Within hybrid DFT (HSE06), BaTiS3 (space group Cmc21) is found to have a calculated least direct gap of 0.78 eV. In experiments on BaTiS3 (quasi-1D hexagonal, P63cm), the band gap is 0.35 eV (polarised infrared transmission).

Within r2SCAN+U, orthorhombic ZnFeO2 (space group Fdd2) is found to have a net magnetic moment of 0.00 μB/atom.

Within DFT (r2SCAN), tetragonal MnPt5P (space group P4/mmm) is found to have a volume of 15.1 Å³/atom.

Y3BiThSe5 (space group Cmmm) was studied in r2SCAN+rVV10, where its mass that the first step gives off as Se equals 3.6 %.

Within DFT (r2SCAN), tetragonal TiTaTc (space group I4mm) is found to have a formation energy of -0.42 eV/atom.

RbK5O3 (space group P3m1) was studied in DFT (r2SCAN), where its calculated band gap equals 2.11 eV.

Within r2SCAN+rVV10, orthorhombic SrMnSbAs (space group Imm2) is found to have a density of 5.56 g/cm³, an energy above competing phases of -4 meV/atom, a cohesive energy of 3.70 eV/atom and a states at Fermi level of 0.03 per eV per atom.

tetragonal LiBaAlAs2 (space group I-4m2) was studied in DFT (r2SCAN), where its volume equals 23.0 Å³/atom.

Within DFT (r2SCAN), tetragonal NaCuTeF (space group P4/nmm) is found to have a formation energy of -1.35 eV/atom.

Within an optimally tuned hybrid (PBE-based, with a spin-orbit correction), Mg2AlTaO6 (space group R3) is found to have a calculated excess of the least direct gap over the band gap, by the optimally tuned hybrid of 0.01 eV.

Within r2SCAN+U, CoMoO(PO4) (space group Imma) is found to have a largest atomic moment of 2.61 μB, a magnetisation of 0.00 T and a lead of parallel spins over the best other order of -148 meV per magnetic atom.

Within r2SCAN+rVV10, rocksalt indium monotelluride is found to have a density of 6.77 g/cm³, a cohesive energy of 2.95 eV/atom and a states at Fermi level of 0.476 per eV per atom. In the lab, InTe (tetragonal, I4/mcm) shows a density of 6.29 g/cm³.

Within DFT (r2SCAN), tetragonal BaGdCuO2(BO3) (space group P4bm) is found to have a calculated least direct gap of 1.38 eV.

Within DFT (r2SCAN), rhombohedral Fe3Ir3Ga2 (space group R-3m) (remark: the magnetic order is undecided) is found to have a largest atomic moment of 3.19 μB, a magnetisation of 1.05 T, a size of the spin polarisation at Fermi level of 24 % and a lead of parallel spins over the best other order of 0.0 meV per magnetic atom.

rhombohedral germanium telluride (space group R-3m) was studied in r2SCAN+D4, where its volume equals 28.9 Å³/atom. Experimentally, GeTe (Fm-3m) has a volume of 26.81 Å³/atom (diffraction).

Within hybrid DFT (HSE06), Cs2SnAs2S6 (space group P-3m1) is found to have a calculated least direct gap of 1.21 eV.